First-principles data

[PBEsol] BaYCuTe3 (Cmcm), As substituting for Te (6-fold site), site fraction 1/18: computed largest energy gap near the Fermi level = 0.355 eV, computed ε(lowest unoccupied) − ε(highest occupied) = 0.000 eV
[r2SCAN+rVV10] normal spinel MgAl2O4, Co substituting for Mg, site fraction 1/8: computed largest energy gap near the Fermi level = 2.686 eV, computed ε(lowest unoccupied) − ε(highest occupied) = 2.686 eV
[HISS] m-LaVO4, As substituting for O (site 1 of 4), site fraction 1/16: computed largest energy gap near the Fermi level = 2.040 eV, computed ε(lowest unoccupied) − ε(highest occupied) = 2.040 eV, total magnetic moment per cell = 1 μ_B, maximum atom-resolved spin moment = 0.403 μ_B [experiment: undoped LaVO4 (monoclinic monazite, P21/c): band gap = 3.5 eV (powder)]
[PBEsol] Mg2SiO4 (Cmc21), Pd substituting for Si, doped with 16.7% palladium (remark: doubtful): computed largest energy gap near the Fermi level = 1.979 eV [experiment: undoped Mg2SiO4 (forsterite, Pnma): band gap = 8.8 eV (298 K, approximate value)]
[r2SCAN+D3(BJ)] HfSnTe4 (Cmc21), Se substituting for Te (site 4 of 4), site fraction 1/24: computed largest energy gap near the Fermi level = 0.378 eV, computed ε(lowest unoccupied) − ε(highest occupied) = 0.378 eV
[B1WC] InAl3P2As2 (P1): computed largest energy gap near the Fermi level = 1.787 eV, computed ε(lowest unoccupied) − ε(highest occupied) = 1.787 eV
[r2SCAN] scheelite SrWO4 (I41/a), Pt substituting for W, 10% Pt (remark: doubtful: the cell isn't fully relaxed): computed largest energy gap near the Fermi level = 1.276 eV, computed ε(lowest unoccupied) − ε(highest occupied) = 1.276 eV
[DD-RSH-CAM] SrCa8Sb6 (R-3): computed largest energy gap near the Fermi level = 1.720 eV, computed ε(lowest unoccupied) − ε(highest occupied) = 1.720 eV
[HSE06] half-Heusler TiPtGe, Mo substituting for Pt, site fraction 1/8: computed largest energy gap near the Fermi level = 0.283 eV, computed ε(lowest unoccupied) − ε(highest occupied) = 0.000 eV, total magnetic moment per cell = 3.999 μ_B, maximum atom-resolved spin moment = 0.797 μ_B
[DD-r2SCANH] GaAl2BN4 (I-4): computed largest energy gap near the Fermi level = 5.154 eV, computed ε(lowest unoccupied) − ε(highest occupied) = 5.154 eV
[r2SCAN+rVV10] Mg2CuAs2O8 (P-1), neutral interstitial He atom, supercell size: 26 atoms: computed largest energy gap near the Fermi level = 1.763 eV, computed ε(lowest unoccupied) − ε(highest occupied) = 1.763 eV
[GW (G₀W₀@r2SCAN)] CaC4O4 (I41/amd): computed largest energy gap near the Fermi level = 7.040 eV, computed ε(lowest unoccupied) − ε(highest occupied) = 7.040 eV
[r2SCAN+D3(BJ)] delafossite YCuO2 (R-3m), Br substituting for O, site fraction 1/14: computed largest energy gap near the Fermi level = 2.677 eV, computed ε(lowest unoccupied) − ε(highest occupied) = 0.000 eV [experiment: undoped YCuO2 (phase not stated): optical gap = 3.5 eV]
[HSE06] Ga3Al2P2As3 (Cm), N substituting for P (site 1 of 2), site fraction 1/6: computed largest energy gap near the Fermi level = 1.694 eV, computed ε(lowest unoccupied) − ε(highest occupied) = 1.694 eV
[HSE06] LuH3 (P-3c1), neutral H vacancy (next to 9 H and 3 Lu), 24-atom cell (remark: doubtful: the moment doesn't fit the electron count, so bands are partly filled on this k-mesh): computed largest energy gap near the Fermi level = 0.242 eV, computed ε(lowest unoccupied) − ε(highest occupied) = 0.000 eV, total magnetic moment per cell = 0.750 μ_B, maximum atom-resolved spin moment = 0.043 μ_B
[HSE06] Cs4RbKSb2 (P-6m2), neutral vacant Sb site (next to 8 Cs and 3 Rb), supercell size: 32 atoms (remark: doubtful): computed largest energy gap near the Fermi level = 0.301 eV, computed ε(lowest unoccupied) − ε(highest occupied) = 0.301 eV, total magnetic moment per cell = 1 μ_B
[PBEsol+D3(BJ)] KGeO6I (P312), neutral native O interstitial, supercell size: 27 atoms (remark: doubtful): computed largest energy gap near the Fermi level = 1.808 eV
[mBJ] HfWO5 (C2/m), neutral vacant O site (next to 2 Hf and 1 W), supercell size: 28 atoms: computed largest energy gap near the Fermi level = 1.863 eV, computed ε(lowest unoccupied) − ε(highest occupied) = 0.898 eV
[HISS] BiTaO4 (Pnc2), Sb substituting for Bi, site fraction 1/4: computed largest energy gap near the Fermi level = 4.507 eV, computed ε(lowest unoccupied) − ε(highest occupied) = 4.507 eV [experiment: undoped BiTaO4 (P-1): band gap = 2.77 eV (powder, UV-visible diffuse reflectance)]
[r2SCAN] cubic In2Ge2O7, Br substituting for O (4-fold site), site fraction 1/28: computed largest energy gap near the Fermi level = 1.568 eV, computed ε(lowest unoccupied) − ε(highest occupied) = 0.000 eV [experiment: undoped In2Ge2O7 (C2/m): band gap = 4.43 eV]
[PBEsol] Zn3Ga2Ge3N8 (P-4), P substituting for N (next to 1 Ga, 2 Ge and 1 Zn), 1 in 16 (remark: doubtful: the cell isn't fully relaxed): computed largest energy gap near the Fermi level = 0.894 eV, computed ε(lowest unoccupied) − ε(highest occupied) = 0.894 eV
[HISS] LiAgGa2Se4 (I-4): computed largest energy gap near the Fermi level = 2.827 eV, computed ε(lowest unoccupied) − ε(highest occupied) = 2.827 eV [experiment: Li0.5Ag0.5GaSe2 (alloy, I-42d): band gap = 2.2 eV]
[LDA] alpha-PbO2-type GeO2: computed largest energy gap near the Fermi level = 2.205 eV, computed ε(lowest unoccupied) − ε(highest occupied) = 2.205 eV [experiment: GeO2 (rutile, P42/mnm): band gap = 4.68 eV (10 K, optical absorption)]
[HSE06] Mg3ZnSi2O8 (R-3m), N substituting for O (3-fold site), site fraction 1/16: computed largest energy gap near the Fermi level = 2.457 eV, computed ε(lowest unoccupied) − ε(highest occupied) = 1.786 eV, total magnetic moment per cell = 1 μ_B, maximum atom-resolved spin moment = 0.531 μ_B